Computed values

rhombohedral Zr₈C₄N₃O (No. 166), neutral vacant C site (site 2 of 2), relative to the pure elements, supercell of 32 atoms
functional: DFT-PBEsol
E_f: 1.71 eV

Ga3Al2As3Sb2 (Imm2), neutral Al vacancy (next to 2 As and 2 Sb), 30-atom cell, from the pure elements
functional: PET-OMat-S (machine-learned potential)
E_f: 2.50 eV

Ti2Pt2GaSb (I-42d)
functional: WC
calculated electronic band gap: 0.71 eV

SrCaNI (P63mc), Te substituting for I, 1 in 8
functional: r2SCAN+D3(BJ)
remark: doubtful: the moment doesn't fit the electron count, so bands are partly filled on this k-mesh
total spin moment per cell: 0.778 Bohr magnetons
maximum local spin moment: 0.292 Bohr magnetons

monoclinic SnRb₂I₆ (No. 14)
functional: PBEsol+D3(BJ)
remark: doubtful: it relaxed to a cell whose proportions differ from the given one's by over 8%
atomic volume: 38.0 Å³ per atom
lab value: SnRb2I6 (Fm-3m): volume = 43.36 Å³/atom (diffraction)

tetragonal Al₂InNP₂ (100) (No. 119), film 3.7 angstroms in thickness
functional: DFT-PBEsol
electron affinity: 3.86 eV

monoclinic SnAlZr₁₀Sb₄ (No. 5), neutral Sb self-interstitial, relative to the pure elements, supercell of 32 atoms
functional: DFT (LDA)
remark: doubtful: it includes the strain energy of another functional's geometry
E_f: 1.97 eV

monoclinic NbTiZrN₃ (No. 15), neutral Zr antisite on the Nb site, relative to the pure elements, supercell of 36 atoms
functional: DFT (r2SCAN)
E_f: -1.47 eV

tetragonal OsRb₂O₄ (101) (No. 121), film 15.2 angstroms in thickness
functional: MACE-MPA-0 (machine-learned potential)
surface energy per unit area: 0.17 J/m²

monoclinic CoMn₂S₆ (No. 12)
functional: r2SCAN+rVV10
average distance between S and its 3 nearest neighbours: 2.301 Å

hexagonal W₃TaS₂Se₆ (No. 187), substitutional Sb on the Se site (site 1 of 3), 1 of 18 replaced
functional: DFT (r2SCAN)
remark: doubtful: it includes the strain energy of another functional's geometry
energy of substitution: 2.14 eV

trigonal Sc₂GeSb₂Te₇ (No. 164), substitutional Br on the Te site (next to 3 Sc), 1 of 21 replaced
functional: rVV10
energy of substitution: -0.64 eV

orthorhombic In₆NPSb₄ (No. 25)
functional: DFT (r2SCAN)
length of lattice vector a: 4.366 Å
unit-cell parameter b: 13.24 Å
c-axis lattice parameter: 6.114 Å

LaCoZn (P-62m)
functional: hybrid DFT (HSE06)
remark: doubtful: it includes the strain energy of another functional's geometry
ΔEf: 0.09 eV/atom

M-type hexaferrite Fe₁₂SrO₁₉, neutral vacant O site (site 5 of 5), supercell of 64 atoms
functional: DFT (r2SCAN)
average outward breathing displacement of the defect's nearest neighbours: 0.079 Å
largest displacement magnitude among host-lattice atoms: 0.231 Å

monoclinic Cr₂Y₂CSi₂ (100) (No. 12), film 8.5 angstroms in thickness
functional: r2SCAN+rVV10
remark: doubtful: it includes the strain energy of another functional's geometry
surface energy per unit area: 2.20 J/m²

W3Mo2S10 (Cm), sheet, 1 layer
functional: rVV10
cleavage energy Ecl: 0.46 J/m²

monoclinic NiPd₂CoFe₃Mn (No. 12)
functional: DFT (r2SCAN)
magnetization M: 1.95 μ_B/atom

tetragonal GaCu₂La₂ (101) (No. 127), film 3.5 angstroms in thickness
functional: WC
work function φ: 2.11 eV

FeCo6Al5 (C2/m), Hg substituting for Al (site 3 of 3), 1 in 15
functional: DFT-PBEsol
energy of substitution: 2.78 eV

triclinic ordered GaTe₀.₁₂₅Se₀.₈₇₅ (No. 1), substitutional P on the Se site (site 3 of 7), 1 of 14 replaced
functional: HISS
remark: doubtful
total spin moment per cell: 0.500 Bohr magnetons
maximum local spin moment: 0.163 Bohr magnetons

trigonal GeGaSbSe (No. 156), two-dimensional structure, 1-layer-thick film
functional: rVV10
electron band mass: 0.15 m₀

orthorhombic AgC₄N₃ (No. 46), two-dimensional structure, 2-layer
functional: r2SCAN+D3(BJ)
mean nearest-neighbor separation: 1.311 Å
thickness d from the bottommost to the topmost atom: 8.088 Å
mean layer spacing: 4.711 Å

monoclinic ordered InP₀.₄Sb₀.₆ (No. 8), substitutional Pb on the In site (site 3 of 5), 1 of 15 replaced
functional: optPBE-vdW
remark: doubtful: the moment doesn't fit the electron count, so bands are partly filled on this k-mesh
total spin moment per cell: 0.553 Bohr magnetons
maximum local spin moment: 0.067 Bohr magnetons